Simulation summary

compound; space group; case; experiment; theory; remark; calculated minimum vertical band gap [eV]
RaF2; Fm-3m; (111) surface, 11.0 Å film; -; HSE06; -; 7.453
Y2NiAs2; P63/mmc; (11-20) surface, 6.1 Å film; -; HSE06; -; 0.525
KNa2P; -; (110)-oriented film, about 8 Å thick (on the ordered crystal's own axes), with Li for the outermost Na; -; HSE12; -; 0.988
CGe4Sn; I-4m2; (100) slab, 3.8 Å film, hydrogen-capped; -; HSE06; -; 0.755
BiGaSnTe; R3m; 2D slab, 1 layer; -; rVV10; doubtful: the gap is so narrow that the bands may be crossed or inverted; 0.115
CuOSSc; P4/nmm; (101) slab, 6.6 Å film; -; LDA; -; 1.762
RbKSb2S4; C2; (100) surface, 19.0 Å film; -; HISS; -; 2.702
ordered CdSe0.5Te0.5; Pmc21; (110) slab, 11.5 Å film; -; HSE06; -; 1.987
Sr2YTaO6; P21/c; (010) surface, 5.9 Å film; bulk Sr2YTaO6 (P21/c): optical gap = 4.7 eV (at room temperature, from the onset of optical absorption); HSE06; -; 4.399
BiCaCu; Pnma; (010) slab, 11.5 Å film; -; HISS; -; 0.416
CaAuAs; P63mc; -; -; HSE06; doubtful: the k-points may have missed a band edge, or a crossing of bands; 0.339
ThCl4; I41/a; (100) surface, 6.4 Å film; -; r2SCAN+D4; doubtful: the cells may differ in a second way, such as a distortion that only some of them made, so their differences needn't come from the stated change; 4.683